compound  symmetry  system  functional  computed direct band gap [eV]  measured
Zn3As2O8  P-1  -  r²SCAN+rVV10  2.905  -
InGa2B2As5  R3m  at 6 GPa  HISS+SOC  0.561  -
aluminum nitride  F-43m, cubic  -0.75% uniaxial strain along [111]  PBE0  6.527  AlN (F-43m): smallest direct gap = 5.93 eV (film, spectroscopic ellipsometry)
Ga₂InN₄Sc  I-4, tetragonal  on the lattice of YInGa2N4  GGA-PBEsol  1.742  -
AlAsInP  Pmm2, orthorhombic  -0.75% uniaxial strain along [001]  LDA  0.887  -
AgIn3As2S2  P-4m2  at 3 GPa  MN15  2.149  -
CN₄Rb₄Si  C2/m, monoclinic  on the lattice of K4SiCN4  HSE  2.640  -
Ca₂CdO₆Se  R3, rhombohedral  on the lattice of Ca2CdTeO6  r²SCAN+D3(BJ)-ATM  1.837  -
CdHgS₂  P3m1, trigonal  -  GGA-PBEsol  0.164  -
Ba₂HfSe₄  I4/mmm, tetragonal  +0.5% biaxial strain in the (001) plane  mBEEF  1.117  -
BrCl₃CsNbO  P1, triclinic  on the lattice of CsVOBrCl3  TPSS  2.134  -
Ga₂PSb  I-42d, tetragonal  -  LDA  0.886  -
AgScSe₂  R-3m, rhombohedral  -  r²SCAN+D3(BJ)  1.750  -
MgPbSe2  Pmn21  -  HSE  1.951  -
AgAs₄Ba₄Li₃  Imm2, orthorhombic  -  HSE  1.452  -
beta-strontium cyanamide  -  -  r²SCAN  4.515  -